Computed values

[r2SCAN meta-GGA] CuBe2GaSe4 in I-42m, (102) surface: ionization potential (IP) = 5.2 eV
[r2SCANh, of the electrons alone, at long wavelengths] ZrW2O8 in P213: birefringence = 0.000, index of refraction (n) = 1.802
[HSE06 hybrid DFT] Mo2SBr2 in Cmcm: calculated E_gap = 1.8 eV [measured: band gap = 1.64 eV (single crystal, direct, freshly cleaved bulk crystal surface, p-type, scanning tunneling spectroscopy)]
[anisotropic Eliashberg theory in PBEsol] NbSn₂ in Fddd, no. 70: superconducting critical temperature T_c (anisotropic Migdal–Eliashberg) = 2.7 K [measured: superconducting temperature = 2.6 K]
[r2SCAN+rVV10 with the gap of HSE06, with independent particles] Ga₃AlP₄ in P4̄3m, no. 215: thin-film extinction coefficient (k) at λ = 193 nm = 3.01, refractive index n of the film at 193 nm = 2.12
[r2SCAN+rVV10] GeBrF₃(112) in Cmc2₁, no. 36: specific surface energy = 0.1 J m-2
[r2SCAN+U] NiTeO₃ (nickel tellurite) in Pnma, no. 62: calculated density = 6.63 g cm⁻³, formation energy with respect to competing phases = 44 meV per atom
[r2SCAN meta-GGA] rutile germanium oxide, temperature: 300: maximum directional lattice thermal conductivity at 300 K from the Boltzmann transport equation with r2SCAN = 62.24 W m⁻¹ K⁻¹, isotope-pure κ_ph at T = 300 K, averaged over directions (BTE, r2SCAN) = 49.36 W m⁻¹ K⁻¹, four-phonon scattering fraction for heat-carrying modes at 300 K from the Boltzmann transport equation with r2SCAN = 2.4 %, thermal-conductivity-weighted median phonon mean free path at 300 K from r2SCAN BTE calculations = 61.9 nm, a-axis lattice thermal conductivity at 300 K (r2SCAN, phonon BTE) = 39.04 W m⁻¹ K⁻¹, κ_ph(300 K) parallel to b from the Peierls–Boltzmann equation at the r²SCAN level = 39.04 W m⁻¹ K⁻¹ [measured: GeO2 (P42/mnm): thermal conductivity = 52.9 W/(m K) (film, 1100 nm, along c, 300 K, time-domain thermoreflectance)]
[r2SCAN meta-GGA] B2 FeCo: width of the hyperbolic energy window = 0.00 eV, C* value in CIELAB colour space = 2, lightness index L* = 76, a* (redness/greenness) = 2, colour coordinate b* = 1, smallest eigenvalue of the plasma frequency tensor = 7.13 eV
[HSE06 hybrid DFT] YScO₂(O₂) in C2/m, no. 12: calculated E_gap = 5.3 eV
[r2SCAN meta-GGA] BiScO₄ in Cmmm, no. 65: magnetic moment = 0.0 Bohr magnetons per atom
[r2SCAN meta-GGA] Mn₃Co₄Si(101) in I4/mmm, no. 139: specific surface energy = 2.7 J m-2
[Boltzmann equation in the hybrid HSE06] MgZn₃S₄ in P4̄3m, no. 215: wave-like tunneling fraction of κ_L at 300 K from the Boltzmann transport equation with HSE06 = 1.26 %, max/min LTC anisotropy at 300 K (DFT-HSE06 + BTE) = 1.00, lowest directional lattice thermal conductivity at 300 K from the Boltzmann transport equation with HSE06 = 18.59 W m⁻¹ K⁻¹, average fractional linewidth Γ/ω at T = 300 K from the HSE06 phonon BTE = 1.27 %, κ_l,avg (HSE06, T = 300 K) = 18.6 W m⁻¹ K⁻¹
[HSE06 hybrid DFT] Na₄WO₅ in P1̄, no. 2: calculated E_gap = 5.1 eV
[r2SCAN+rVV10] Zn₂Si₂SbAs₃(210) in C2, no. 5: specific surface energy = 0.9 J m-2
[r2SCAN meta-GGA] Zn₂InGaO₅(213̄0) in P6₃/mmc, no. 194: specific surface energy = 1.2 J m-2
[r2SCAN meta-GGA] Nb₇Mo₅ in Cmmm, no. 65: magnetic moment = 0.0 Bohr magnetons per atom
[first-order quasi-harmonic phonons in HSE06 (with r2SCAN's k-mesh correction)] MgZrO₃ (magnesium zirconate) in R3c, no. 161: vibrationally corrected HSE06 volume V at T = 300 K = 11.58 Å3/atom, absolute ratio of negative- to positive-Grüneisen mode contributions to thermal expansion at 300 K (HSE06) = 0.00 %
[HSEsol] MgZnSi2P4 in I-4: average volume per atom = 20 Å3/atom
[r2SCAN meta-GGA] K2PdAs2 in Cmcm: compression modulus = 23 GPa
[r2SCAN meta-GGA] ZrNbAl₆ in P4/mmm, no. 123: minimum over directions of the phonon-limited resistivity ρ at 300 K (r2SCAN, with SOC correction if any) = 16.23 μΩ cm
[HSE06 hybrid DFT] KCdScTe₃ in Cmcm, no. 63: calculated E_gap = 1.8 eV
[DFT (PBEsol)] Ti3ZnO in Pm-3m, (111) surface: specific surface energy = 2.0 J m-2
[Ziman's formula (on r2SCAN's electron-phonon coupling, with PBEsol's spin-orbit correction)] Y₄HfN₅ in I4, no. 79: (1/ρ)(dρ/dT) of the phonon-limited resistivity at 300 K in r2SCAN with any SOC correction = 0.453 % per K
[linear response in r2SCAN] Zr₃Rh₃Al in Cmcm, no. 63: electron-phonon interaction constant λ = 0.61
[r2SCAN meta-GGA] ZnBeO2 in Pna21, temperature: 300: lattice thermal conductivity along the c axis at 300 K (BTE, r2SCAN) = 23.98 W m⁻¹ K⁻¹
[r2SCAN meta-GGA] ScHf₂Ga₃(111) in Amm2, no. 38: specific surface energy = 1.6 J m-2
[HSE06 hybrid DFT] AgPt₂Se₃ in P3̄m1, no. 164: average volume per atom = 21 Å3/atom
[r2SCAN meta-GGA] 2H-MoTe2 in P63/mmc, carriers: electrons, per-atom: 0.05: superconducting critical temperature T_c with 0.05 added electrons per atom in r2SCAN = 8.8 K, T_c (anisotropic, r2SCAN, 0.05 e⁻/atom doping) = 8.9 K, EPC constant λ at an n-type doping level of 0.05 electrons/atom (r2SCAN) = 1.30, logarithmic average phonon frequency ω_log at a doping of 0.05 electrons per atom in r2SCAN = 7.5 meV [measured: MoTe2 (Td, Pmn21): superconducting temperature = 0.12 K (bulk)]
[HSE06 hybrid DFT] Mg₂Al₂S₅ in P3̄m1, no. 164: calculated minimum direct band gap = 3.14 eV
[r2SCAN meta-GGA] cubic GaV₄S₈: compression modulus = 81 GPa [measured: bulk modulus = 116.3 GPa (single crystal, 295 K, single-crystal synchrotron X-ray diffraction in a diamond anvil cell)]
[r2SCAN meta-GGA] MnCr₂O₄ (manganese chromite) in Fd3̄m, no. 227: maximum zone-center phonon frequency without the nonanalytic correction = 671 cm^-1, strength of the most intense infrared absorption line normalised to the summed strength of all lines = 65 %, maximum IR mode intensity = 2984 km/mol per formula unit, ΣI_IR/V (all modes) = 62.03 km/mol per Å³, frequency ω of the phonon with the highest infrared intensity = 458 cm^-1